DFT results

Crystal; Symmetry; Case; Theory; Remark; Result; lab value
HgZn6S7; R3m; -; hybrid DFT (HSE06); -; "density ρ 4.673 g cm⁻³; mean nearest-neighbour distance 2.358 Å; a 3.876 Å; c-axis lattice parameter 66.95 Å; mean S-site bond distance (CN = 4) 2.382 Å"; -
scheelite-type calcium molybdate; I4_1/a; +1% biaxial strain parallel to (001); SevenNet-0 (machine-learned potential); -; "strain energy per atom 1.079 meV atom⁻¹; mean biaxial stress (tension positive) 1.240 GPa"; -
Zn2SeTe; P3m1; -; PET-OMAD-S (machine-learned potential); -; mean atomic volume 25 A^3/atom; -
Co4PdNi; P-6m2; -; MS-B86bl; -; "N(E) within ~0.2 eV of E_F 0.639 states/eV per atom; spin polarisation near the Fermi level -52.34 %; maximum local spin moment 1.894 Bohr magnetons"; -
sodium lanthanum titanate; P4/mmm; -; AM05; doubtful; electron effective mass m* 0.59 m₀; -
dihafnium silicide; I4/mcm; -; hybrid DFT (HSE06); -; mean atomic volume 18 A^3/atom; -
Cu2CaGeSe4; I-42m; -; PET-OMat-S (machine-learned potential); -; bulk modulus B 47 GPa; -
KRb3Li4Te4; I4mm; -1.5% equibiaxial strain in (001), other strain components zero; hybrid DFT (HSE06); -; theoretical band gap 3.2 eV; -
Al5Ga3N8; C222; -0.75% uniaxial strain along [100]; DFT (PBEsol); doubtful; hole effective mass (harmonic mean over directions) 0.728 m₀; -
C4H4O2; P-1; under 1 GPa; HSE06+D3; -; theoretical E_g (direct) 5.312 eV; -
NaCrHfTe4; Cm; AFM, alternating (010) planes; DFT (PBEsol); -; magnetic moment per atom 0.0 μ_B/atom; -
VSi2C3; Cmc21; -; DFT (r2SCAN); -; mean atomic volume 11 A^3/atom; -
La2IrO5; I4/m; -; OFR2; -; theoretical band gap 0.0 eV; -
Ti3Te4; P6_3/m; at the lattice parameters of Sb3Te4; DFT (r2SCAN); -; N(E) within ~0.4 eV of E_F 1.163 states/eV per atom; -
WPO4; Cmcm; under 15 GPa; hybrid DFT (HSE06); doubtful: a missing or small moment may come from starting with too little spin, or none; theoretical band gap 0.0 eV; -
dimanganese nitride; Pnnm; +2% equibiaxial strain in (001), other strain components zero; DFT (r2SCAN); -; "mean nearest-neighbour distance 1.966 Å; shortest N nearest-neighbour distance 1.966 Å; longest center-to-vertex distance in the N coordination polyhedron 2.024 Å"; -
CsKAu2Cl8; C2; -; DFT (r2SCAN); doubtful; hole effective mass (harmonic mean over directions) 3.439 m₀; -
Au3Ni4In2; C2/m; +2% biaxial strain parallel to (001); r2SCAN+SOC; -; N(E) within ~0.2 eV of E_F 0.585 states/eV per atom; -
ZrCuAl; P-62m; -; DFT (r2SCAN); without LO-TO splitting; highest optical phonon frequency at Γ 346 cm^-1; -
CdBe3S3Te; R3m; -; N12; -; "hole effective mass (harmonic mean over directions) 0.454 m₀; Hill shear modulus 40.19 GPa; E_VRH 101.8 GPa; c11 144.3 GPa; c12 55.75 GPa"; -
C8H14O4; P1; +0.5% biaxial strain parallel to (010); rVV10; -; mean atomic volume 8 A^3/atom; unstrained C8H14O4 (P1): volume = 8.53 Å³/atom (296 K, diffraction)
Bi6Se4S2Te3; P-1; -; PBE0; doubtful: it includes the strain energy of another functional's geometry; configurational energy (Cm ordering taken as zero) -0.108 meV atom⁻¹; -
Pt3CuGe6; R-3m; [0001] axis strained uniaxially by +2%; DFT (PBEsol); -; "N(E) within ~0.2 eV of E_F 0.346 states/eV per atom; strain energy per atom 3.394 meV atom⁻¹; longitudinal stress in uniaxial tension (+) or compression (−) 3.145 GPa"; -
C6H3F3; C2/c; -; r2SCAN+D3(BJ); doubtful; hole effective mass (harmonic mean over directions) 5.518 m₀; -
Pd2Au5AgHg; P1; -; DFT-LDA; -; N(E) within ~0.4 eV of E_F 0.340 states/eV per atom; -
Ba3Ni2O6; I4/mmm; -2.4% biaxial strain in the (100) plane; DFT (r2SCAN); -; "N(E) within ~0.4 eV of E_F 0.498 states/eV per atom; spin polarisation near the Fermi level 30.82 %; maximum local spin moment 0.947 Bohr magnetons; mean biaxial stress (tension positive) -4.082 GPa"; -
GaB2NAs2; P3m1; -; DFT (PBEsol); -; "c44 88.78 GPa; Poisson's ratio from the Hill-averaged bulk and shear moduli 0.192; longitudinal sound speed in the polycrystalline material 7.298 km/s; polycrystalline transverse sound velocity 4.507 km/s; elastic Debye temperature θ_D 629.5 K"; -
SrCr2NiF8; Cmmm; -; hybrid DFT (HSE06); -; maximum local spin moment 3.297 Bohr magnetons; -
Fr2NaLiSe2; P-4m2; [100] axis strained uniaxially by -3%; hybrid DFT (HSE06); -; "strong-absorption edge at α = 10 × 10⁴ cm⁻¹ 3.898 eV; spectral reflectance at 589 nm 13.17 %; RI at 589 nm 2.139; optical constant k at λ = 589 nm 0.000; RI at 193 nm 1.702; optical constant k at λ = 193 nm 1.449"; -
Mg3La4Sn; R-3m; -; WC; doubtful: it includes the strain energy of another functional's geometry; ΔE_f -0.3 eV atom⁻¹; -
B19 TiPd; -; [100] axis strained uniaxially by -1.2%; DFT (r2SCAN); -; mean atomic volume 15 A^3/atom; unstrained TiPd (Pm-3m): volume = 16.08 Å³/atom (diffraction)
C4MnNS5; C2/c; under 2 GPa; HSE12s; -; theoretical E_g (direct) 1.778 eV; -